DFT results

crystal; symmetry; system; method; calculated E_g (direct) [eV]; experimental value
PbGeO3; C2/m, no. 12; -; HSE06@PBE; 2.325; -
PtS2; P-3m1; sheet, 4 layers; HSE; 1.626; -
K2PtC2; P-3m1, no. 164; (11-20) surface, thickness t = 7.6 Å; r²SCAN; 0.435; -
SiS2; P4_2/nmc, no. 137; 2D slab, 4 monolayers; r²SCAN+D3(BJ); 2.383; -
Mg2PCl; P3m1; (11-20) surface, 7.9 Å film; HSE06@PBE; 2.290; -
Li2GeO3; Cmc2_1, no. 36; -; HSE06@PBE; 5.714; optical gap 6.0 eV
Sb4SeTe5; P2/m, no. 10; 2D slab, 2 monolayers; HSEsol; 0.705; -
WMoSe4; Pmmn; -; HSE; 1.569; WMoSe4 (alloy, P63/mmc): smallest direct gap 1.6 eV (80 K, reflectance)